Formula, Symmetry, Case, lab value, Functional, Remark, Result
CsTa3O6(SeO3)2, P-3m1, -, -, HSEsol, -, heat of formation -2.26 eV atom⁻¹
matlockite-type BaClF, P4/nmm, -, "a = 4.39, c = 7.23 Å (E0_1 type)", optB86b-vdW, -, a 4.369 angstrom; unit-cell parameter c 7.218 angstrom
β-RuP4, -, -, -, HSE, -, heat of formation -0.62 eV atom⁻¹
PbVO2(SeO3)F, Pbca, -, "volume = 14.46 Å³/atom (293 K, diffraction)", LAK, -, volume per atom 14.8 Å3/atom
CaMgSi2O6 diopside, -, -, "bulk modulus = 113 GPa (clinopyroxene, elasticity measurement)", "r2SCAN, Reuss's bound, as under hydrostatic pressure", -, bulk modulus 113 GPa
C15 TaV2, Fd-3m, -, -, BLYP, -, stiffness matrix element C33 226 GPa; stiffness matrix element C44 23.8 GPa; stiffness matrix element C66 23.8 GPa
beta-MnB, -, -, "a = 5.539, b = 2.962, c = 4.127 Å (single crystal, 295 K, single-crystal X-ray diffraction, on the paper's own axes)", BLYP, -, a 5.549 angstrom; cell parameter along the b axis 2.999 angstrom; unit-cell parameter c 4.157 angstrom
spherocobaltite (CoCO3), -, -, -, PBE+U, -, stiffness matrix element C33 139 GPa; stiffness matrix element C44 43.9 GPa; stiffness matrix element C66 65.4 GPa
Ba3Zr2S7, P42/mnm, -, -, revPBE, -, heat of formation -1.84 eV atom⁻¹
Ba5In4Te4S7, Imm2, on the r2SCAN+rVV10 structure, band gap = 2.13 eV (optical absorption edge), B3LYP, -, calculated Eg^dir 2.40 eV
UAs2, P4/nmm, -, "ordered moment = 1.6 μB (for U, 4.2 K)", B3LYP, -, site-resolved spin magnetic moment of U 2.04 μ_B
Ba8Sn4S15, Pca21, -, -, PBE0, -, heat of formation -1.65 eV atom⁻¹
alpha-Ti2O3, -, -, formation enthalpy = -3.18 eV/atom (corundum), BEEF-vdW, -, heat of formation -2.88 eV atom⁻¹
α-ThC2, C2/c, -, "a = 6.691, b = 4.231, c = 6.744 Å (monoclinic C2/c, powder, on the paper's own axes)", GGA-PBEsol, -, a 6.664 angstrom; cell parameter along the b axis 4.221 angstrom; unit-cell parameter c 6.643 angstrom; angle β between lattice vectors a and c 103.79 degrees
rock-salt KF, -, -, "longitudinal speed of sound = 4.641 km/s (298 K), transverse speed of sound = 2.609 km/s (rock salt, 298 K, Hill average of single-crystal constants, ultrasonic pulse), Debye temperature = 336 K (from elastic constants at 4.2 K)", PBE+D3, -, compressional wave velocity vp 4.72 km/s; shear-wave speed 2.66 km/s; Debye temperature (ΘD) 324 K
perite PbBiO2Cl, -, -, "optical gap = 2.45 eV (at an unstated temperature, by diffuse reflectance, on a powder)", vdW-DF3-opt2, -, calculated bandgap 2.03 eV
Mn7SiO12, I41/acd, -, "a = 9.426, c = 18.696 Å (diffraction)", SCAN, -, a 9.424 angstrom; unit-cell parameter c 18.658 angstrom
monoclinic TlGaSe2, -, -, -, GGA-PBE, it relaxed far from the starting structure, heat of formation -0.58 eV atom⁻¹
Li2In2SiSe6, Cc, -, -, HSEsol, -, heat of formation -0.88 eV atom⁻¹
Ba2YCu4O8, Cmmm, -, -, rev-vdW-DF2, -, site-resolved spin magnetic moment of Cu 0.00 μ_B
CuInTe2, I-42d, -, -, revPBE+D3, -, stiffness matrix element C33 65.9 GPa; stiffness matrix element C44 27.0 GPa; stiffness matrix element C66 27.6 GPa
CeOs4P12, Im-3, -, -, BEEF-vdW, -, polycrystalline shear modulus G 119 GPa; isotropic modulus of elasticity E 290 GPa; polycrystalline Poisson's ratio ν 0.215; stiffness matrix element C11 332 GPa; stiffness matrix element C12 88.5 GPa; stiffness matrix element C13 88.5 GPa
γ-Ge3N4, Fd-3m, -, "a = 8.213 Å (powder, X-ray diffraction)", r2SCAN+rVV10, -, a 8.201 angstrom
Ca4Al6WO16, I-43m, -, a = 9.29 Å (diffraction), RPBE, -, a 9.544 angstrom
tetragonal Fe2B, I4/mcm, -, "ordered moment = 1.9 μB (tetragonal CuAl2-type, for Fe)", PBE+D3, -, site-resolved spin magnetic moment of Fe 1.77 μ_B
antifluorite Mg2Ge, Fm-3m, -, "formation enthalpy = -27.53 kcal/mol, or -0.3979 eV/atom (298 K)", revPBE, -, heat of formation -0.27 eV atom⁻¹
CsTbCdSe3, Cmcm, -, "band gap = 2.6 eV (single crystal, (001) face)", PBE0, 4f levels left out, calculated Eg^dir 3.72 eV
triclinic CuWO4, P-1, -, "a = 4.709, b = 5.845, c = 4.884 Å (triclinic cuproscheelite, powder x-ray diffraction, on the paper's own axes)", AM05, -, a 4.785 angstrom; cell parameter along the b axis 4.880 angstrom; unit-cell parameter c 5.984 angstrom; angle between the b and c axes 86.64 degrees; angle β between lattice vectors a and c 79.85 degrees; lattice angle γ 85.55 degrees
rock-salt TiC, -, -, "shear modulus = 184 GPa, Young's modulus = 460 GPa (sound velocity), Poisson's ratio = 0.19, C11 = 500 GPa (cubic, single crystal, 298 K), C12 = 113 GPa (NaCl structure)", vdW-DF-cx, -, polycrystalline shear modulus G 189 GPa; isotropic modulus of elasticity E 457 GPa; polycrystalline Poisson's ratio ν 0.211; stiffness matrix element C11 555 GPa; stiffness matrix element C12 119 GPa; stiffness matrix element C13 119 GPa
double perovskite Ba2MgWO6, Fm-3m, -, "highest zone-centre phonon = 813 cm⁻¹ (powder, Raman)", PBE+U, without LO-TO splitting, highest phonon wavenumber at q = 0 (without LO–TO splitting) 782 cm⁻¹
KAl3(SO4)2(OH)6, R-3m, -, -, "PBE+D3, Reuss's bound, as under hydrostatic pressure", -, bulk modulus 56 GPa
KB3O5, P21/c, -, -, r2SCAN+D4, -, volume per atom 11.9 Å3/atom